Computed values

Crystal & Space group & expt. & Theory & Atomic volume [Å³ per atom] \\
\hline
ordered In0.5Ga0.5 & Cmmm & - & DFT-r2SCAN & 22 \\
AgSc3Cd2 & P4/mmm & - & OFR2 & 21 \\
CdBa2As2 & Ibam & CdBa2As2 (Cmc21): volume 32.18 Å³/atom (150 K, diffraction) & DFT-HSE06 & 33 \\
VGe2 (vanadium digermanide) & P6_222 & - & r2SCAN+D3(BJ)-ATM & 14 \\